DFT results

When monoclinic ScBN2 (C2/m) (biaxially strained by +2.4% in the (001) plane, cell otherwise fixed) is calculated with DFT (PBE), the DOS within ~0.2 eV of E_F is 0.099 states/eV per atom and the ⟨σ_∥⟩ (tension positive) is 13.07 GPa.

In the lab, SnSe (low-temperature orthorhombic, Pnma) shows a = 11.53 Å (Pnma setting, powder XRD, on the paper's own axes). In the lab, unstrained SnSe (orthorhombic distorted rock salt, Pnma) shows a density of 6.18 g/cm³ (300 K). When alpha-tin(II) selenide (Pnma) ((100) in-plane biaxial strain of +1.2%) is calculated with rev-vdW-DF2, the unit-cell parameter a is 11.65 Å, the b-axis length is 4.259 Å, the c-axis lattice parameter is 4.492 Å, the mass density is 5.892 g/cm³, the mean NN distance is 2.775 Å and the minimum first-shell distance around Sn is 2.775 Å.

When orthorhombic CdMnTe2 (Cmmm) ((100) in-plane biaxial strain of -2%) is calculated with DFT (PBEsol), the net magnetic moment μ is 0.01 μB per atom.

As measured, Li2AuSn (F-43m) has a volume of 16.68 Å³/atom (diffraction). When cubic Li2AuSn (F-43m) is calculated with DFT-LDA, the mean atomic volume is 16.1 Å³/atom.

When an atomically thin sheet of GST-124 (GeSb2Te4) is calculated with SCAN, the calculated smallest valence-to-conduction band gap at the same k-point is 0.544 eV.

When tetragonal ThCu2Ge2 (P4/nmm) is calculated with DFT (PBEsol), the formation energy from the elements is -0.54 eV per atom.

We ran optB86b-vdW on SiC2 (P-3m1) (-0.5% biaxial strain in the (0001) plane) and found that its mean atomic volume is 9.1 Å³/atom.

When trigonal trimagnesium diarsenide is calculated with vdW-DF-C09 (remark: without LO-TO splitting), the highest optical phonon frequency at Γ is 292 cm-1.

When hexagonal Si3P4 (P6_3/m) is calculated with DFT (PBE), the formation energy from the elements is 0.08 eV per atom.

When tetragonal Li2SrTaNbO7 (P4/nmm) is calculated with DFT (PBEsol), the formation energy from the elements is -2.84 eV per atom.

We ran DFT-LDA on W2SeTe3 (P-3m1) (P-3m1 order with 20% unlike pairs) (remark: doubtful) and found that its harmonic mean of the directional hole effective masses is 0.643 m₀.

When hexagonal Na8InHg3Pb4 (P-6m2) ((0001) in-plane biaxial strain of +3%) is calculated with PBEsol+D3(BJ), the DOS within ~0.4 eV of E_F is 0.342 states/eV per atom.

When trigonal Mo2S3Se (P3m1) ([11-20] axis strained uniaxially by -0.5%) is calculated with GFN1-xTB (tight binding) (remark: doubtful: it relaxed to a cell whose proportions differ from the given one's by over 8%), the calculated smallest valence-to-conduction band gap at the same k-point is 0.955 eV.

When trigonal VSn2S6 (P-3m1) (at p = 1 GPa) is calculated with r2SCAN meta-GGA, the net magnetic moment μ is 0.11 μB per atom.

We ran rev-vdW-DF2 on hexagonal WMoS4 (P-6m2) ([11-20] axis strained uniaxially by +1%) and found that its average transverse strain is -0.206 %.

Experiment gives Li (P63/mmc) a volume of 21.34 Å³/atom (78 K, diffraction). When hcp metallic lithium is calculated with revPBE, the mean atomic volume is 20.7 Å³/atom.